GGA-PBE gives Si$_2$GeSn (space group Pm) a V/N of 24.9 Å³ per atom.

MACE-MPA-0 (machine-learned potential) gives LaScB$_2$O$_6$ (space group R-3) a V/N of 12.0 Å³ per atom.

DFT-LDA gives TiReS$_3$Se (space group P3m1) (remark: doubtful) a V/N of 17.4 Å³ per atom.

In the lab, BiFeO3 (R3c) shows a volume of 12.47 Å³/atom (295 K, diffraction). GGA-PBEsol predicts that rhombohedral BiFeO3 (space group R3c) (remark: not the ground state; doubtful) has a V/N of 11.5 Å³ per atom.

GGA-PBEsol predicts that Sr2HfNbO6 (space group P4/mmm, no. 123) has a V/N of 13.4 Å³ per atom.

SevenNet-l3i5 (machine-learned potential) gives InBN$_2$ (space group Pmmn) a V/N of 11.9 Å³ per atom.

optB88-vdW gives Ca$_2$ZnCl$_6$ (space group C2/m) a V/N of 24.6 Å³ per atom.

GGA-PBE predicts that Li2TaNbO6 (space group R3) (at 10 GPa) has a V/N of 10.4 Å³ per atom.